Crystal  Space group  System  Functional  Result  expt.
luzonite Al0.25Ga0.75As  -  -  r²SCAN  volume per atom 22.8 A^3/atom  -
tetragonal YAl2GaN4  I4/mmm  -  r²SCAN  formation energy -0.95 eV atom⁻¹  -
monoclinic Hf4AuCu  C2/m  biaxially strained by -3% in the (001) plane, cell otherwise fixed  PBEsol+SOC  electronic DOS in a window of about ±0.2 eV centered on the Fermi energy 0.489 states/eV per atom  -
hexagonal MoPb2  P6_222  -  MACE-MPA-0 (machine-learned potential)  elastic constant C44 36.13 GPa; Hill-averaged Poisson ratio 0.310; speed of sound (longitudinal, polycrystalline) 2.995 km s⁻¹; transverse sound velocity v_t of the polycrystalline aggregate 1.570 km s⁻¹; Θ_D (elastic) 185.1 K  -
rock-salt MgO  -  -  GGA-PBEsol  energy relative to the R-3m phase -59.94 meV per atom  -
MoSSe  -  two-dimensional (2D) nanosheet  LDA (VWN)  computed energy band gap 1.55 eV  -
monoclinic ordered Mg0.25Zn0.75O  Pm  under 8 GPa pressure  GGA-PBEsol  computed energy band gap 1.29 eV  Mg0.25Zn0.75O (alloy, P63mc): band gap = 3.83 eV (film, optical absorption)
tetragonal TaAs  I4_1md  -  optB88-vdW  formation energy -0.48 eV atom⁻¹  -
hexagonal CrVAs2Cl2  P-6m2  lattice parameters set to CrTaAs2Cl2 values  LDA  computed energy band gap 0.00 eV  -
tetragonal Na4AsBr  I4/mmm  -  vdW-DF-C09  computed energy band gap 0.00 eV  -
NiAs-type PtSb  P63/mmc  -  r²SCAN  electronic DOS in a window of about ±0.2 eV centered on the Fermi energy 0.413 states/eV per atom; mean Fermi velocity ⟨v_F⟩ 8.317 10⁵ m/s  -
Rh2O3(II)-type In2O3  -  uniaxial strain ε = -3.6% along [001]  RPBE  computed direct band gap 1.107 eV  unstrained In2O3 (bixbyite, Ia-3): band gap = 2.9 eV (direct)